Simulation summary

When hexagonal Tm3Lu3AuBi2 (P-62m) is calculated with DFT (r2SCAN), the volume is 27 Å³ per atom. When monoclinic BaMnFeOSe2 (P21/m) is calculated with DFT (r2SCAN), the volume is 23 Å³ per atom. When rhombohedral InF3 (R-3c) is calculated with DFT (r2SCAN), the volume is 15 Å³ per atom. Experiment gives InF3 (R-3c) a volume of 15.19 Å³/atom (diffraction). When hexagonal La9Ni (P-6m2) is calculated with DFT (PBE), the volume is 35 Å³ per atom. We ran r2SCAN+rVV10 on tetragonal InAlTe2 (I4cm) and found that its volume is 31 Å³ per atom. We ran r2SCAN+rVV10 on CrTcI7 (P42/m) and found that its volume is 40 Å³ per atom. When orthorhombic SbOF (P212121) is calculated with DFT (r2SCAN), the volume is 17 Å³ per atom. In experiments on SbOF (Pnma), the volume is 16.62 Å³/atom (diffraction). We ran PBE0 on tetragonal Rb3Mg2F7 (I4/mmm) and found that its volume is 15 Å³ per atom. We ran DFT (r2SCAN) on rhombohedral Tl2MgMnO6 (R-3) and found that its volume is 11 Å³ per atom. We ran DFT (PBE) on orthorhombic ZrNiSi (Pnma) and found that its volume is 15 Å³ per atom. When hexagonal Li5(CN2)N (P-6m2) is calculated with DFT (r2SCAN), the volume is 10 Å³ per atom. We ran DFT (r2SCAN) on monoclinic Y5RhSi4 (P21/m) and found that its volume is 22 Å³ per atom. When hexagonal GdIrSn (P-62m) is calculated with DFT (PBE), the volume is 22 Å³ per atom. When Mn4Os (I4/m) is calculated with DFT (r2SCAN), the volume is 14 Å³ per atom. When Li2CO3 (Cm) is calculated with r2SCAN0, the volume is 9 Å³ per atom. In the lab, Li2CO3 (C2/c) shows a volume of 9.74 Å³/atom (diffraction). When K2NiAs2 (Cmcm) is calculated with DFT (PBE), the volume is 26 Å³ per atom. In the lab, it shows a volume of 26.32 Å³/atom (diffraction). We ran DFT (r2SCAN) on orthorhombic GdAuAl2 (Cmcm) and found that its volume is 20 Å³ per atom. When rhombohedral NiTe (R3m) is calculated with DFT (r2SCAN), the volume is 19 Å³ per atom. As measured, NiTe (P63/mmc) has a volume of 18.15 Å³/atom (diffraction). When KTcF5 (C2/c) is calculated with r2SCAN+rVV10, the volume is 15 Å³ per atom. When lambda-NdBO3 is calculated with DFT (PBE), the volume is 12 Å³ per atom. In the lab, it shows a volume of 11.73 Å³/atom (diffraction). When orthorhombic Sc3Mg2ZrSi4 (Amm2) is calculated with DFT (r2SCAN), the volume is 18 Å³ per atom. We ran DFT (r2SCAN) on orthorhombic Cr3O4 (Immm) and found that its volume is 10 Å³ per atom. When hexagonal CaZnOS (P63mc) is calculated with r2SCANh, the volume is 17 Å³ per atom. When orthorhombic NiAl2O4 (Imma) is calculated with r2SCAN+U, the volume is 9 Å³ per atom.